DFT results

compound; space group; functional; result; expt.
claudetite (diarsenic trioxide); -; SCAN; "a 4.554 Å; lattice parameter b 13.077 Å; unit cell dimension c 6.774 Å; lattice angle β 127.42 deg"; a = 4.546, b = 13.001 Å (X-ray diffraction, on the paper's own axes)
L12 ScPt3; Pm-3m; BLYP; a 4.079 Å; a = 3.954 Å (Cu3Au type)
hP12-WB2; P63/mmc; optB88-vdW; "a 3.016 Å; unit cell dimension c 14.134 Å"; a = 2.981 Å (powder, 300 K, X-ray diffraction)
α-strontium; -; LAK; a 6.116 Å; a = 6.085 Å (α, cF4)
AlB2-type ScB2; P6/mmm; HSEsol; "a 3.123 Å; unit cell dimension c 3.487 Å"; a = 3.148 Å (AlB2 type, X-ray powder diffraction)
Ba2SmInTe5; Cmc21, no. 36; LAK; "a 4.662 Å; lattice parameter b 21.032 Å; unit cell dimension c 14.574 Å"; a = 4.535, b = 20.151, c = 14.086 Å (153 K, diffraction, on the paper's own axes)
thallium bismuth ditelluride; R-3m, no. 166; r2SCANh; "a 4.544 Å; unit cell dimension c 23.870 Å"; a = 4.526, c = 23.12 Å (X-ray diffraction)
rock salt cerium monosulfide; -; AM05; a 5.603 Å; a = 5.778 Å
L21 Cu2NiSn; -; r2SCAN; a 5.998 Å; a = 5.964 Å (diffraction)
L21 Pd2ZrIn; -; B3LYP; a 6.670 Å; a = 6.553 Å (polycrystal, powder X-ray diffraction)
CsCl-type ScPt; -; PBEsol; a 3.259 Å; a = 3.268 Å
lutetium(III) oxide; Ia-3, no. 206; LAK; a 10.477 Å; a = 10.391 Å
EuGe2-type strontium digermanide; -; r2SCAN; "a 4.122 Å; unit cell dimension c 5.169 Å"; a = 4.104, c = 5.165 Å (diffraction)
herzenbergite (stannous sulfide); -; HSE06; "a 11.370 Å; lattice parameter b 3.981 Å; unit cell dimension c 4.442 Å"; a = 11.188, b = 3.977, c = 4.318 Å (295 K, powder XRD, on the paper's own axes)
tetragonal platinous sulfide; -; SCAN; "a 3.474 Å; unit cell dimension c 6.081 Å"; a = 3.469, c = 6.109 Å (tetragonal, B17)
α-beryllium dichloride; -; PBE0; "a 6.047 Å; lattice parameter b 11.083 Å; unit cell dimension c 5.226 Å"; a = 5.285, b = 9.807, c = 5.227 Å (diffraction, on the paper's own axes)